First-principles data

Within PBEsol, AlAs3NSb3 (space group Cm) (under biaxial strain of -1.5% in the (001) plane) is found to have a longest Al bond length in the first coordination shell of 1.856 angstrom and an out-of-plane strain normal to (001) of 1.472 %.
As measured, CdS (P63mc) has a refractive index of 2.44. As measured, CdS (wurtzite, P63mc) has an electronic permittivity of 5.31. Within r2SCAN, CdS (space group R3m) is found to have a lowest Γ-point phonon frequency excluding acoustic modes (imaginary reported as negative) of 25.61 cm⁻¹, an average high-frequency dielectric constant of 5.465 and a n_avg (long-wavelength limit, mean over directions) of 2.338.
As measured, Al2MgO4 (Fd-3m) has a formation enthalpy of -2315 kJ/mol, or -3.428 eV/atom (cubic). Within r2SCAN, Al2MgO4 spinel (space group Fd-3m) is found to have an E_form of -3.32 eV per atom.
AlCuRhSc (space group F-43m) was studied in PBEsol, where its density of states within about 0.2 eV of the Fermi energy equals 0.550 states/eV per atom, its mean Fermi speed equals 5.299 10⁵ m/s, its Voigt–Reuss–Hill shear modulus equals 49.75 GPa, its Hill-averaged Young's modulus equals 133.9 GPa, its C11 equals 186.1 GPa and its C12 equals 124.5 GPa.
Within r2SCAN, Tl4IrO4 (space group C2/m) is found to have a d_avg (Tl site to first-shell neighbours) of 2.933 angstrom.
Within OFR2, Mg4RhCu (space group I422) (+6.75% shear strain between [110] and [001]) is found to have a density of states within about 0.2 eV of the Fermi energy of 0.271 states/eV per atom.
Within optPBE-vdW, Cs6OS2 (space group P-3m1) is found to have a C44 of 4.99 GPa, a highest Gamma-point phonon wavenumber of the calculated cell of 236.3 cm⁻¹, a Voigt-Reuss-Hill Poisson ratio ν_VRH of 0.329, a polycrystalline longitudinal elastic wave velocity v_l of 2.515 km s⁻¹, a polycrystalline transverse sound velocity of 1.269 km s⁻¹ and a Debye temperature (elastic) of 126.6 K.
Ba2N2F (space group C2/c) (+2% biaxial strain in the (001) plane) was studied in PBEsol, where its lowest Γ-point phonon frequency excluding acoustic modes (imaginary reported as negative) equals 55.28 cm⁻¹.
AgInMgTi (space group P4mm) was studied in SG4, where its (ρλ)_ab equals 14.12 10⁻¹⁶ Ω m² and its out-of-plane (c-axis) ρλ product equals 13.01 10⁻¹⁶ Ω m².
Within HISS, TaSnSe4 (space group P2/m) is found to have a calculated energy gap of 0.00 eV.
IrO4Pt (space group Cmmm) was studied in r2SCAN-L (remark: doubtful: the cells may be in different spin or electronic states, so their differences needn't come from the stated change), where its density of states within about 0.4 eV of the Fermi energy equals 0.560 states/eV per atom.
Within HSE06, Al5Ir (space group Pmmm) is found to have a density of states within about 0.2 eV of the Fermi energy of 0.304 states/eV per atom.
Ga2InSbTe6 (space group Cm) was studied in LDA, where its density of states within about 0.2 eV of the Fermi energy equals 0.127 states/eV per atom.
F6FePb (space group R-3) was studied in r2SCAN, where its volume equals 17.9 Å³ per atom.
Within r2SCAN, BaMgTe2 (space group R-3m) is found to have an electron effective mass of 0.40 m₀.
chalcopyrite As2SnZn (space group I-42d) was studied in MACE-MPA-0 (machine-learned potential), where its lowest Γ-point phonon frequency excluding acoustic modes (imaginary reported as negative) equals 64.03 cm⁻¹.
Within PBEsol, AlB5N6 (space group P3m1) (+1.5% biaxial strain in the (0001) plane) (remark: without LO-TO splitting) is found to have a maximum zone-center phonon frequency (no LO-TO splitting) of 1237 cm⁻¹.
Within HSE06, Br6PbRbSb (space group P312) is found to have a theoretical density of 3.917 g/cm^3, an average nearest-neighbor distance of 2.922 angstrom, a cell parameter a of 7.607 angstrom, a cell parameter along the c axis of 7.563 angstrom and a mean nearest-neighbour (NN) distance of bromine for a coordination number of 2 of 2.931 angstrom.
CoGe2NiSi2 (space group R-3m) was studied in PET-OMat-S (machine-learned potential) (remark: without LO-TO splitting), where its maximum zone-center phonon frequency (no LO-TO splitting) equals 308 cm⁻¹.
Ba6NaCd2In3 (space group Immm) (+2% biaxial strain in the (010) plane) was studied in HSE06, where its calculated energy gap equals 0.00 eV.
Within PBEsol, CuGe2Sr (space group R-3m) is found to have a directionally averaged resistivity–mean free path product of 17.22 10⁻¹⁶ Ω m², a (ρλ)_ab of 15.72 10⁻¹⁶ Ω m², an out-of-plane (c-axis) ρλ product of 21.29 10⁻¹⁶ Ω m², a Voigt-Reuss-Hill Poisson ratio ν_VRH of 0.310, a polycrystalline longitudinal elastic wave velocity v_l of 4.073 km s⁻¹ and a polycrystalline transverse sound velocity of 2.138 km s⁻¹.
Within HSE06+BSE, CaLu2O4 (space group Fd-3m) is found to have a BSE refractive index at 589 nm of 1.942.
CrCuTe4 (space group P2/m) was studied in r2SCAN, where its total magnetic moment per atom equals 0.49 Bohr magnetons per atom.
Within HSE12, BrF4Na (space group I-4) is found to have a calculated smallest direct gap of 5.865 eV.
Within HSE06, MnCoPtNi (space group Pmmm) (-0.75% biaxial strain in the (001) plane) is found to have a lowest Γ-point phonon frequency excluding acoustic modes (imaginary reported as negative) of 149.2 cm⁻¹.
Measurements on AgAlS2 (I-42d) find a volume of 20.80 Å³/atom (diffraction). chalcopyrite AgAlS2 was studied in HSE06, where its volume equals 21.4 Å³ per atom.
Within PET-MAD-S 1.6 (machine-learned potential), Ga5N4Sb (space group R3m) is found to have an E_form of -0.43 eV per atom.
Mn2Sn2Y (space group Fmmm) was studied in r2SCAN (remark: doubtful: the cells may be in different spin or electronic states, so their differences needn't come from the stated change), where its highest Gamma-point phonon wavenumber of the calculated cell equals 237.2 cm⁻¹.
GaAl3P2Sb2 (space group P-4m2) was studied in r2SCAN (remark: doubtful), where its average high-frequency dielectric constant equals 9.709 and its n_avg (long-wavelength limit, mean over directions) equals 3.116.
Cu5In (space group P-62m) was studied in PBEsol, where its E_form equals 0.02 eV per atom.
In experiments on unstrained Pt (Fm-3m), the resistivity is 10.6 μΩ cm (bulk) and the electron–phonon coupling constant is 0.6 (empirical, from tunnelling, Tc and specific heat). In experiments on unstrained Pt (face-centered cubic, Fm-3m), the resistivity is 10.6 μΩ cm. face-centered cubic Pt (under biaxial strain of +0.75% in the (111) plane) was studied in r2SCAN, where its ab-plane electron-phonon resistivity at 300 K equals 10.46 μΩ cm, its c-axis ρ_e-ph at 300 K equals 9.703 μΩ cm, its electron-phonon coupling constant λ equals 0.678 and its average distance an electron travels between collisions at 300 K equals 5.089 nm.
AsCaMg2Sb (space group P3m1) was studied in PBEsol on HSE06 bands + spin-orbit coupling, where its directionally averaged electron mobility at 300 K equals 92.35 cm²/(V s), its mobility of electrons within the basal plane at T = 300 K equals 124.1 cm²/(V s), its electron mobility μ_e in the c direction at 300 K equals 28.93 cm²/(V s), its isotropically averaged hole mobility (T = 300 K) equals 133.7 cm²/(V s), its hole mobility in the ab plane at 300 K equals 168.5 cm²/(V s) and its c-axis hole mobility at 300 K equals 63.95 cm²/(V s).